Crystal; Space group; System; experimental value; Method; Remark; Result
Ba₃ZrTi₂O₉; Pmm2, #25; -; -; rigid-ion Morse (force field); doubtful; volume 13.5 Å³ per atom
K₂TeCl₄I₂; I4/m, #87; -; -; PBEsol; -; bulk modulus 9 GPa
Ba2PdAg3Ga4; P-4m2; -; -; r2SCAN+SOC; -; density of states within about 0.2 eV of the Fermi level 0.538 states/eV per atom
Y₂C electride; -; shear strain of +1.12% between the [11-20] and [0001] directions; -; PBEsol; -; "density of states within about 0.2 eV of the Fermi level 0.929 states/eV per atom; mean Fermi velocity 2.277 10⁵ m/s; energy relative to the unstrained cell 0.061 meV/atom; shear stress 0.131 GPa"
In₅AlP₅Sb; P3m1, #156; -1% strain applied along the [1-100] axis; -; r²SCAN; -; volume 26.1 Å³ per atom
Mg₂ZnCdO₄; P1, #1; P1 atomic arrangement; -; SevenNet-0 (machine-learned potential); -; volume 10.8 Å³ per atom
MgHg2S3; Cc; +1.2% uniaxial strain along [010]; -; r²SCAN; -; volume 24.9 Å³ per atom
B2 VRu; -; [111] axis strained by +2.4%, remaining dimensions unchanged; unstrained VRu (CsCl type, Pm-3m): band gap = 0 eV (a metal, no gap); HSE06; -; calculated band gap 0.00 eV
Sc5Sb4Te; Immm; -; -; mBEEF; doubtful: it includes the strain energy of another functional's geometry; energy of formation -1.08 eV per atom
CaLaIrZn; Amm2; -0.75% uniaxial strain along [001]; -; r2SCAN+SOC; -; "density of states within about 0.2 eV of the Fermi level 0.631 states/eV per atom; mean Fermi velocity 3.576 10⁵ m/s"
Al₃GaN₄; Pm-3m, #221; -; -; TASK; -; median energy of the optical transitions 10.99 eV
Y6ScAlN8; P2/m; -; -; HSE06; -; energy of formation -1.74 eV per atom
Zr₂Ni₄ZnAl; P-3m1, #164; -; -; optB88-vdW; -; volume 14.6 Å³ per atom
Zr₃VIn₂C₂; P3m1, #156; -; -; HSE06; -; "elastic constant C33 251.0 GPa; elastic constant C44 87.95 GPa; Poisson's ratio (Hill average) 0.209; longitudinal speed of sound in a polycrystal 6.048 km/s; transverse speed of sound in a polycrystal 3.668 km/s; elastic Debye temperature 469.9 K"
SrMg₂As₂O₈; P-3, #147; -; -; MACE-MPA-0 (machine-learned potential); -; bulk modulus 65 GPa
Sn2CdO3; P21/m; -; -; HSE06; -; calculated smallest direct gap 0.723 eV
Zr₄MoGa₃; I4/mcm, #140; P = 16 GPa; -; r²SCAN; -; volume 17.0 Å³ per atom
YSeH; P-6m2, #187; -; -; HSE06; -; volume 16.4 Å³ per atom
TbHO2; P21/m; -; ordered moment = 8.02 μB (for Tb, at 4.2 K, by neutron diffraction, on a powder); HSE06; -; largest spin moment on one atom 5.888 μB
CsHgN₃O₆; R3, #146; -; -; PBEsol; doubtful: two programs disagree under PBEsol; mean electron mass 0.37 electron masses
Cd₄TaNbO₉; P3c1, #158; -; -; DD-r2SCANH; -; calculated band gap 4.43 eV
La₂MnIr₂; C2/m, #12; -; -; HSE06; -; calculated band gap 0.00 eV
C₄H₁₀N₂O₄; Pccn, #56; (010) in-plane biaxial strain of +1%; -; rVV10; -; "energy relative to the unstrained cell 0.145 meV/atom; mean in-plane stress, positive in tension 0.276 GPa"
Cd3HgS4; Amm2; +1.5% biaxial strain in the (010) plane; -; HSE06; -; "calculated smallest direct gap 1.665 eV; median energy of the optical transitions 6.540 eV; energy relative to the unstrained cell 2.841 meV/atom; mean in-plane stress, positive in tension 1.215 GPa"